Simulation summary

crystal; symmetry; case; method; remark; result; observed
BeZnSi2P4; I-4; In substituting for Zn, 1 in 5; r²SCAN; -; "a 5.258 Å; c-axis length 10.39 Å; mean distance between the dopant and its 4 nearest neighbours 2.491 Å; per-atom volume change ΔV/V_0 1.138 %"; -
Si4C; C2; B at the C position, 1 out of 8; PBEsol; -; "calculated largest energy gap near the Fermi level 0.318 eV; calculated energy separation between the highest filled and lowest empty states 0.000 eV"; Si0.8C0.2 (alloy, amorphous): band gap 2.0 eV (film, plasma-deposited from SiH4 and C2H4)
Ta3Ti2VC6; P-1; neutral N interstitial, calculated in a cell of 24 atoms; r²SCAN; -; DOS near E_F (about ±0.4 eV) 0.331 states/eV per atom; -
Pd2InAl; P4/mmm; (110) surface, 17.3 Å film; PET-OMat-S (machine-learned potential); -; surface energy 0.92 J/m²; -
(001) Au3CuGa2 surface; Pmmn; film thickness 10.8 Å; r²SCAN; -; DOS near E_F (about ±0.2 eV) 0.277 states/eV per atom; -
SrPd2Ge2; I4/mmm; (100) surface, 6.6 Å film; r2SCAN+rVV10; doubtful: it includes the strain energy of another functional's geometry; surface energy 1.15 J/m²; -
Cd5HgS4Se2; P3m1; neutral Cd vacancy (site 4 of 5), 36-atom cell, from the pure elements; PBEsol; -; defect formation energy 3.91 eV; -
Ba4Sn3O10; I4/mmm; Ta at the Sn position (site 2 of 2), 1 out of 6; HSE06; -; ΔE_sub -3.58 eV; -
La2Ag4ZnGa3; P-4m2; neutral Ga-on-Ag antisite (site 1 of 3), 30-atom cell; HSE06; -; DOS near E_F (about ±0.4 eV) 0.483 states/eV per atom; -
Sb4SeSTe4; Pm; -; r2SCAN+D3(BJ); -; "hole conductivity effective mass (directional harmonic mean) 0.205 m0; maximum zone-centre vibrational frequency of the computational cell 237.6 cm^-1; ΔH_mix relative to Sb2SeTe2 (P2/m) and Sb2STe2 (P2/m) -0.110 meV atom⁻¹"; -
Sr4AuN2I; R-3m; neutral Au-on-I antisite defect, 32-site supercell, all Δμ = 0 relative to the elemental phases; HSE06; doubtful: it includes the strain energy of another functional's geometry; defect formation energy 2.48 eV; -
BeAg2SiS4; I-4; Ge at the Si position, 1 out of 5; r²SCAN; -; "a 5.636 Å; c-axis length 9.688 Å; mean distance between the dopant and its 4 nearest neighbours 2.229 Å; per-atom volume change ΔV/V_0 0.675 %"; -
SnSSe; C2; neutral Se-on-S antisite, 36-atom cell; PBE0; -; "calculated largest energy gap near the Fermi level 3.061 eV; calculated energy separation between the highest filled and lowest empty states 3.061 eV"; SnSSe (alloy, P-3m1): band gap 1.59 eV (nanostructure, diffuse reflectance)
Hf3ZrSi8; Cm; -; rSCAN; -; calculated VBM–CBM gap 0.00 eV; -
(100) GaAl4PAs4 surface; Imm2; film thickness 8.0 Å; r2SCAN+D4; -; calculated smallest direct gap 1.586 eV; -
Mg6La2Ge3; -; (10-10)-oriented slab, slab thickness of about 7 Å, indexed in the ordered cell, Ge atoms nearest the surface replaced with Pb; HSE06; -; calculated VBM–CBM gap 0.00 eV; -
Ta2NbMoSe8; P-6m2; neutral Mo-on-Ta antisite defect, 36-site supercell, all Δμ = 0 relative to the elemental phases; HSE06; doubtful: it includes the strain energy of another functional's geometry; defect formation energy 0.69 eV; -
Ti4WCo3; P4/mmm; -; EAM (force field); -; "elastic stiffness c44 91.55 GPa; isotropic Poisson ratio (VRH) 0.346; v_L (polycrystal) 5.274 km s⁻¹; transverse acoustic velocity v_T in polycrystalline form 2.560 km s⁻¹; Θ_D (elastic) 347.8 K"; -
YNiGa; Pnma; (010) surface, 6.4 Å film; PBEsol; -; surface energy 1.60 J/m²; -
cooperite (PtS); -; Zr at the Pt position, 1 out of 16; PET-MAD-S 1.6 (machine-learned potential); -; ΔE_sub -2.32 eV; -
Mg3Zn5S5Te3; P3m1; Sb at the S position (site 5 of 5), 1 out of 15; LDA; doubtful: it includes the strain energy of another functional's geometry; ΔE_sub 2.66 eV; -
Hg2SiTe4; I-42m; neutral Si vacancy, 35-atom cell; HSE06; -; calculated largest energy gap near the Fermi level 0.526 eV; -
FeVO4; I-4m2; W at the vanadium position, 1 out of 4; HSE06; doubtful; largest on-site spin moment 4.019 Bohr magnetons; -
BaInP; P4/nmm; -; r2SCAN+SOC; -; calculated VBM–CBM gap 0.00 eV; -